optB88-vdW run on WSSe in P-3m1, atomically thin sheet, 5 ML (remark: doubtful) finished: ionization energy = 4.63 eV
RPBE run on α-GeSe in Pnma, atomically thin sheet, 2 ML finished: ionization energy = 4.39 eV [lab value: GeSe (orthorhombic (GeS-type, Pnma)): ionisation energy 5.47 eV (photoemission)]
PBEsol+D3 run on MgCd3S2Se2 in Cm, (010) surface, 4.2 Å film finished: ionization energy = 6.08 eV
r2SCAN+rVV10 run on rhombohedral Sb2Se3 in R-3m, atomically thin sheet, 3 ML finished: ionization energy = 5.17 eV [lab value: Sb2Se3 (orthorhombic, Pbnm setting, Pnma): ionisation energy 5.13 eV ((100) face, XPS valence band edge and secondary electron cut-off)]
r2SCAN meta-GGA run on (10-10) AgLiCl2 surface in R-3m, 5.4 Å thick film finished: ionization energy = 6.25 eV
PBE+D3(BJ) run on (010) ordered In0.25Ga0.75P surface in Cm, 5.9 Å thick film finished: ionization energy = 5.31 eV
HSE06 hybrid DFT run on (010) In3PAsSb surface in Cm, 4.4 Å thick film finished: ionization energy = 5.48 eV
DFT (PBE) run on (001) KSbSe2 surface in P2/c, 12.5 Å thick film finished: ionization energy = 4.83 eV
SCAN run on rock-salt YN in Fm-3m, (110) surface, 6.9 Å film finished: ionization energy = 2.95 eV
PBE+D3(BJ) run on ordered In0.5Ga0.5Se in C2/m, atomically thin sheet, 4 ML finished: ionization energy = 5.29 eV
DFT-LDA run on (11-20) Pb3C2Ge surface in P3m1, 8.0 Å thick film finished: ionization energy = 4.35 eV
DFT (PBE) run on In2PBi in R3m, (11-20) surface, 4.4 Å film finished: ionization energy = 4.69 eV
DFT-LDA run on (11-20) KScO2 surface in R-3m, 4.8 Å thick film finished: ionization energy = 3.93 eV
WC run on CdCrSe2 in R3m, (11-20) surface, 4.2 Å film finished: ionization energy = 4.19 eV
PW91 run on GeS, sheet finished: ionization energy = 5.13 eV
HSE06@PBE run on HInO2 in Pmn21, (100) surface, 13.3 Å film finished: ionization energy = 7.76 eV
DFT-LDA run on (10-10) PbSi5C6 surface in P31m, 14.4 Å thick film finished: ionization energy = 6.13 eV
r2SCAN+D3(BJ) run on Al2PCl in Pmn21, sheet, 2 layers finished: ionization energy = 6.30 eV
PW91 run on ordered In0.5Al0.25Ga0.25Se0.5Te0.5, atomically thin sheet (remark: doubtful) finished: ionization energy = 5.05 eV
PBE+D3 run on (100) SiO2 surface in I4_1/amd, 7.0 Å thick film finished: ionization energy = 7.11 eV [lab value: SiO2 (amorphous): ionisation energy 9.4 eV]
PBE+D3(BJ) run on ordered W0.5Mo0.5S2 in Cm, atomically thin sheet, 1 monolayer finished: ionization energy = 5.78 eV
HSEsol run on (11-20) ordered CuIn0.5Al0.5O2 surface in P-3m1, 7.8 Å thick film finished: ionization energy = 5.53 eV
PBE0@PBE run on (010) Ga2AlP2As surface in Cm, 5.9 Å thick film finished: ionization energy = 6.16 eV
HSE06@PBE run on chalcopyrite MgSiN2 in I-42d, (110) surface, 9.8 Å film finished: ionization energy = 6.26 eV